| Compound | Symmetry | Method | Result | experiment |
|---|---|---|---|---|
| NaO6ScSe2 | No. 62 | revTPSS | formation energy -1.72 eV per atom | - |
| Hg3Se4Tl2 | No. 15 | PBEsol | volume 27.2 Å³ per atom | volume 27.26 Å³/atom (293 K, diffraction) |